{"formula": "rutile-type silicon dioxide", "case": "V_{Si} (q = 0), supercell size: 24 atoms", "experiment": "undoped SiO2 (P42/mnm): optical gap 8.75 eV (single crystal, 290 K, optical absorption threshold)", "xc": "HSEsol", "calculated widest band gap in the vicinity of the Fermi level [eV]": 5.727, "calculated E_gap (HOMO-LUMO) [eV]": 0.000, "net spin magnetic moment per cell [μ_B]": 4, "maximum atom-resolved spin moment [μ_B]": 0.484}
{"formula": "triclinic BiSb5Te9", "sg": "P1", "case": "V_{Te} (q = 0) (site 6 of 9), supercell size: 30 atoms", "xc": "hybrid DFT (HSE06)", "calculated widest band gap in the vicinity of the Fermi level [eV]": 0.607, "calculated E_gap (HOMO-LUMO) [eV]": 0.607}
{"formula": "rhombohedral ordered BiIn0.5Ga0.5O3", "sg": "R3", "case": "Cd_{Bi} (3-fold site), 1-in-6 replacement", "xc": "DFT (PBE)", "calculated widest band gap in the vicinity of the Fermi level [eV]": 1.966, "calculated E_gap (HOMO-LUMO) [eV]": 0.000}
{"formula": "cubic ordered CaTe0.75Se0.25", "sg": "Pm-3m", "xc": "DFT (LDA)", "calculated widest band gap in the vicinity of the Fermi level [eV]": 1.451, "calculated E_gap (HOMO-LUMO) [eV]": 1.451}
{"formula": "Bi2Te2Se", "case": "2D sheet, -1% in-plane biaxial strain", "xc": "hybrid DFT (HSE06)", "calculated widest band gap in the vicinity of the Fermi level [eV]": 1.483, "calculated E_gap (HOMO-LUMO) [eV]": 1.483}
{"formula": "GeSi2N4", "sg": "Cc", "xc": "HSE06@PBE", "calculated widest band gap in the vicinity of the Fermi level [eV]": 4.728, "calculated E_gap (HOMO-LUMO) [eV]": 4.728}
{"formula": "rutile titania", "sg": "P42/mnm", "experiment": "band gap 3.1 eV (rutile)", "xc": "DFT (PBE)", "calculated widest band gap in the vicinity of the Fermi level [eV]": 1.806, "calculated E_gap (HOMO-LUMO) [eV]": 1.806}
{"formula": "orthorhombic cesium chloride", "sg": "Cmmm", "case": "S_{Cl}, biaxial ε_∥ = -3% on (110), 25% S", "experiment": "undoped CsCl (Pm-3m): band gap 8.1 eV", "xc": "hybrid DFT (HSE06)", "calculated widest band gap in the vicinity of the Fermi level [eV]": 2.762, "calculated E_gap (HOMO-LUMO) [eV]": 0.904, "net spin magnetic moment per cell [μ_B]": 1, "maximum atom-resolved spin moment [μ_B]": 0.815}